First-principles data

At the PBEsol level, BaAl2ZrO6 (P21/c) shows a hole mass (harmonic mean over directions) of 1.410 m_e, a shear modulus (Hill average) of 68.24 GPa, a Young's modulus (Hill average) of 173.7 GPa, a Poisson's ratio (Hill average) of 0.273 and a longitudinal speed of sound in a polycrystal of 6.869 km/s. According to r²SCAN+D3(BJ), C10H2I2O2S2 (P21/c) (at 1.5 GPa) has a hole mass (harmonic mean over directions) of 1.252 m_e. According to r²SCAN+rVV10, IrTeBr (No. 156) has a hole mass (harmonic mean over directions) of 0.929 m_e, a shear modulus (Hill average) of 18.64 GPa, a Young's modulus (Hill average) of 47.54 GPa, an elastic constant C11 of 118.2 GPa and an elastic constant C12 of 39.12 GPa. At the LDA level, C9H6AuClN3PS3 (No. 2) (under 4 GPa) shows a hole mass (harmonic mean over directions) of 1.618 m_e. At the WC level, Pb3BaO4 (No. 190) shows a hole mass (harmonic mean over directions) of 0.854 m_e. According to r²SCAN+D3(BJ), C2H9N4O4P (No. 9) (remark: doubtful) has a hole mass (harmonic mean over directions) of 5.196 m_e. According to r²SCAN+D3(BJ), 3R-MoS2 (R3m) (+4.5% shear strain between [1-100] and [0001]) has a hole mass (harmonic mean over directions) of 0.706 m_e, an energy relative to the unstrained cell of 2.341 meV/atom and a shear stress of 0.990 GPa. Experimentally, unstrained MoS2 (2H, P63/mmc) has a hole mass of 0.8 m_e (in the basal plane, 20 K, ARPES). At the r²SCAN+D4 level, C8H6Cl4 (No. 2) (in the C8H6Br4 lattice) (remark: doubtful) shows a hole mass (harmonic mean over directions) of 4.338 m_e.